DFT results

When Ba2YTaO6 in I4/m is calculated with r2SCAN0, the calculated smallest valence-to-conduction band separation at the same k-point is 6.23 eV, the mass per unit volume is 7.14 g/cm³ and the E$_{hull}$ (compound itself excluded from the hull) is -90 meV/atom. When Ba2YTaO6 (Fm-3m) is measured, the band gap is 4.6 eV (powder, diffuse reflectance). When β-KSiH$_3$ is calculated with HSE06, the calculated smallest valence-to-conduction band separation at the same k-point is 3.14 eV. We ran HSE06 on orthorhombic MnScGaS$_4$ in Imma and found that its calculated smallest valence-to-conduction band separation at the same k-point is 0.66 eV. When cubic Cu$_3$N is calculated with HSE06, the calculated smallest valence-to-conduction band separation at the same k-point is 1.61 eV. Experiment gives Cu3N (Pm-3m) a smallest direct gap of 2.15 eV (film, direct, activated reactive evaporation).